When scheelite-type CaMoO4 (I41/a) is calculated with r²SCANh, the cell volume per atom is 13 A^3/atom. When it is measured, the volume is 12.99 Å³/atom (298 K, diffraction).
When the (111) surface of Hf-Ag compound HfAg (Cmcm) is calculated with r2SCAN, the surface energy γ is 1.4 J m⁻².
We ran HSE06 on AlSb3O6 (Cmc21) and found that its electron Fermi-surface complexity factor calculated with the HSE06 hybrid functional is 2.6, its HSE06 conduction-band effective mass in the light-mass direction is 0.70 m_0, its largest principal electron effective mass (HSE06) is 3.43 m_0, its HSE06 minimum direct CB1–CB2 splitting near the CBM is 0.17 eV, its assured n-type complexity factor calculated with the HSE06 hybrid functional is 1.6 and its assured conduction-band density of states effective mass at the HSE06 level is 1.85 m_0.
When Zr2TaC2 (C2/c) is calculated with r2SCAN, the ρλ figure of merit is 18.5 10⁻¹⁶ Ω m², the ρ × λ (best axis) is 13.7 10⁻¹⁶ Ω m², the ρλ along the worst axis is 25.9 10⁻¹⁶ Ω m² and the spin polarization P of the electric current (P < 0 for minority spin) is 0.00 %.
When orthorhombic Sb2Se3 (Pnma) is calculated with r2SCAN, the net spin moment is 0.0 μB/atom.
When Na3GdI3Br3 (R3) is calculated with r²SCAN+rVV10, the ρ is 4.08 g/cm3, the energy relative to the most stable decomposition products is 41 meV per atom and the atomisation energy per atom is 3.34 eV atom⁻¹.
When Mn2Sc2O7 (manganese scandium oxide) (Fd-3m) is calculated with r2SCAN, the cell volume per atom is 10 A^3/atom.
When Sr2Sc2O5 (strontium scandium oxide) (Ima2) is calculated with r²SCAN+rVV10, the theoretical bandgap energy is 3.6 eV.
We ran r²SCAN+rVV10 on the Sr-La-Ga compound SrLaGa3 (Cmcm) and found that its theoretical bandgap energy is 0.0 eV.
We ran HSE06 on CdCN2 (R-3m) and found that its theoretical bandgap energy is 3.6 eV.
We ran HSE06 on stillwellite-type PrGeBO5 (P31) (remark: 4f moments left out) and found that its net spin moment is 0.0 μB/atom.
We ran r²SCAN+rVV10 on a neutral Pb vacancy in Pb (Fm-3m) (Pb-rich) and found that its defect formation energy is 0.5 eV. Measurements on Pb (Fm-3m) find a vacancy formation energy of 11.5 kcal/mol, or 0.499 eV.
We ran r²SCAN+rVV10 on Rh2Sb (rhodium antimonide) (Pnma) and found that its ρ is 11.39 g/cm3, its energy relative to the most stable decomposition products is -3 meV per atom, its atomisation energy per atom is 5.15 eV atom⁻¹ and its electronic DOS g(EF) is 0.60 per eV per atom.
When orthorhombic BeSiN2 (Pna21) is calculated with HSE06 with spin-orbit coupling where it matters, averaged at 300 K, over all directions, the average hole effective mass (HSE06) is 1.55 m_0.
When a substitutional Ag impurity at the Zn site (AgZn) in CdZn4Te4Se (Imm2) is calculated with r²SCAN+rVV10, against HSE06's band edges, the acceptor level above the VBM is 0.09 eV and the depth ΔE of the deepest defect level from the closer of Ec and Ev is 0.09 eV.
When the (130) surface of KNd2CuS4 (potassium neodymium copper sulfide) (Cmcm) is calculated with r²SCAN+rVV10 (remark: may be polar), the surface energy γ is 0.8 J m⁻².